Calculated properties

## SnPt₂STe₄Se in Cm, [001]–[010] shear strain: +3%
SG4 results
density of states within about 0.2 eV of the Fermi level: 0.209 states/eV per atom

## MoCo₅Al₂ in R3̄m
r2SCAN+rVV10 results
remark: doubtful
density of states within about 0.2 eV of the Fermi level: 0.549 states/eV per atom
spin polarisation near the Fermi level: -11.92 %
largest spin moment on one atom: 2.159 μB

## Pd₇Sn₃ in C2/m
r2SCAN results
density of states within about 0.2 eV of the Fermi level: 0.384 states/eV per atom

## Nb2SC MAX phase in P63/mmc
r2SCAN results
density of states within about 0.2 eV of the Fermi level: 0.424 states/eV per atom

## Co₄AuSn₅ in P4/mmm
PBEsol results
density of states within about 0.2 eV of the Fermi level: 0.816 states/eV per atom
spin polarisation near the Fermi level: -42.51 %
largest spin moment on one atom: 0.647 μB

## Cu₃Co₅ in Pmm2, cell parameters taken from Rh₃Co₅
BEEF-vdW results
density of states within about 0.2 eV of the Fermi level: 0.945 states/eV per atom
spin polarisation near the Fermi level: -67.62 %
largest spin moment on one atom: 1.722 μB

## SrAuGe₃ in I4mm
LDA results
density of states within about 0.2 eV of the Fermi level: 0.241 states/eV per atom

## Ta₅Mo in Cmmm, pressure: 12 GPa
r2SCAN results
density of states within about 0.2 eV of the Fermi level: 1.027 states/eV per atom

## Cu₅Sn in R32
r2SCAN results
density of states within about 0.2 eV of the Fermi level: 0.270 states/eV per atom

## U₂Ti in P6/mmm
OFR2 results
density of states within about 0.2 eV of the Fermi level: 1.410 states/eV per atom
mean Fermi velocity: 2.262 10⁵ m/s

## CaAgZnSi₂ in I4̄m2
WC results
density of states within about 0.2 eV of the Fermi level: 0.206 states/eV per atom

## Co₂GaGe in Fm3̄m, +0.75% uniaxial strain parallel to [111]
SCAN+rVV10 results
density of states within about 0.2 eV of the Fermi level: 0.325 states/eV per atom
mean Fermi velocity: 6.165 10⁵ m/s
spin polarisation near the Fermi level: 18.17 %
largest spin moment on one atom: 0.825 μB

## ZrTiVTe₆ in Cm
MS-B86bl results
remark: not the ground state
density of states within about 0.2 eV of the Fermi level: 0.360 states/eV per atom
spin polarisation near the Fermi level: 35.37 %
largest spin moment on one atom: 1.734 μB

## CsCl-type indium monoselenide in Pm3̄m
HSE12s results
density of states within about 0.2 eV of the Fermi level: 0.241 states/eV per atom
mean Fermi velocity: 11.36 10⁵ m/s

## TiTaRe3 in Fmm2
r2SCAN results
density of states within about 0.2 eV of the Fermi level: 0.555 states/eV per atom

## BaLaPt in P4/nmm
SOGGA results
remark: doubtful
density of states within about 0.2 eV of the Fermi level: 0.990 states/eV per atom

## FePb in P6/mmm, parallel spins
WC results
density of states within about 0.2 eV of the Fermi level: 0.697 states/eV per atom
spin polarisation near the Fermi level: -28.73 %
largest spin moment on one atom: 2.490 μB

## ordered Ta₀.₂Nb₀.₈Ru in P2/m, pressure: 2.5 GPa
revTPSS results
density of states within about 0.2 eV of the Fermi level: 0.670 states/eV per atom

## rhenium trioxide in P6/mmm
PBEsol+SOC results
density of states within about 0.2 eV of the Fermi level: 0.203 states/eV per atom
mean Fermi velocity: 7.067 10⁵ m/s

## ordered YSe₀.₂₅S₀.₇₅ in Cmmm
PBEsol results
density of states within about 0.2 eV of the Fermi level: 0.387 states/eV per atom

## ordered GaP₀.₂As₀.₈ in R3̄m
MS-PBEl results
remark: doubtful
density of states within about 0.2 eV of the Fermi level: 0.524 states/eV per atom

## CaMnAs₂ in I4/mmm, pressure: 1.5 GPa
PBEsol results
density of states within about 0.2 eV of the Fermi level: 0.369 states/eV per atom
largest spin moment on one atom: 2.871 μB

## V₂Pd₃ in I4/mmm, -3% uniaxial strain parallel to [110]
r2SCAN results
density of states within about 0.2 eV of the Fermi level: 0.962 states/eV per atom
energy relative to the unstrained cell: 4.546 meV/atom
uniaxial stress, positive in tension: -3.145 GPa

## Au₄Ag₂Cd₃ in C2/m
r2SCAN results
density of states within about 0.2 eV of the Fermi level: 0.300 states/eV per atom

## LaFeSi in P4/nmm, -3% biaxial strain parallel to (100)
PBEsol results
density of states within about 0.2 eV of the Fermi level: 0.882 states/eV per atom
energy relative to the unstrained cell: 15.37 meV/atom
mean in-plane stress, positive in tension: -4.546 GPa

## hcp tungsten
PBEsol results
density of states within about 0.2 eV of the Fermi level: 0.999 states/eV per atom
mean Fermi velocity: 5.234 10⁵ m/s
energy relative to the Pm-3n structure: 414.9 meV/atom

## KMnAs in P4/nmm
rev-vdW-DF2 results
remark: not the ground state
density of states within about 0.2 eV of the Fermi level: 0.729 states/eV per atom
spin polarisation near the Fermi level: -30.79 %
largest spin moment on one atom: 1.911 μB
experimental value: ordered moment = 4.03 μB (powder, for Mn, 14 K, neutron diffraction)

## Zr₄IrRhCo₂ in Amm2
vdW-DF-cx results
density of states within about 0.2 eV of the Fermi level: 0.531 states/eV per atom

## TiNb2Cd in P42/mmc
PBEsol results
density of states within about 0.2 eV of the Fermi level: 1.375 states/eV per atom

## Cd₂Sn₂HgTe₅ in Cm
r2SCAN results
density of states within about 0.2 eV of the Fermi level: 0.266 states/eV per atom

## PtCoO₂ in R3̄m, [11̄00]–[0001] shear strain: +3.38%
HSE06 results
density of states within about 0.2 eV of the Fermi level: 0.063 states/eV per atom
energy relative to the unstrained cell: 3.295 meV/atom
shear stress: 3.078 GPa

## Sr₃Ni in P6₃22
PBEsol results
remark: doubtful: the average over energy may be far from the value at the Fermi level itself, and can even change the other way
density of states within about 0.2 eV of the Fermi level: 0.499 states/eV per atom